DFT (PBEsol) run on Zr4C2SeS (P-3m1), superlattice period 2 + 2 finished: volume = 15.4 Å³/atom
DFT (PBEsol) run on InAlGa2As2Sb2 (Pm), superlattice period 2 + 2 finished: volume = 26.9 Å³/atom
DFT (PBEsol) run on NbVTaCN2 (Amm2), superlattice period 2 + 2 finished: volume = 10.6 Å³/atom
MACE-MPA-0 (machine-learned potential) run on Co2WMoTa4 (P4/mmm), superlattice period 1 + 1 finished: volume = 15.6 Å³/atom
PBE+D3 run on antiperovskite Sr3SnO (Pm-3m) finished: volume = 27.4 Å³/atom
PBE+D3(BJ) run on CaH2 (Fm-3m) finished: volume = 12.8 Å³/atom; vs experiment: CaH2 (Pnma): volume 11.98 Å³/atom (diffraction)
DFT (PBE) run on BaPtAl (P-6m2) finished: volume = 27.6 Å³/atom
GFN1-xTB (tight binding) run on Sn6SiGe (P-4m2), superlattice period 3 + 3 finished: volume = 30.8 Å³/atom
PET-OMat-S (machine-learned potential) run on In6N2P2SbAs (P3m1), 2 + 2 superlattice finished: volume = 24.6 Å³/atom
DFT (PBE) run on Ga3Al3Sb2As4 (Pc), superlattice period 2 + 2 finished: volume = 25.8 Å³/atom
PBE+D3 run on In6PNAs4 (Pmm2), superlattice period 2 + 2 finished: volume = 26.0 Å³/atom
DFT (r2SCAN) run on SnPbTeSe (P4/mmm) finished: volume = 31.1 Å³/atom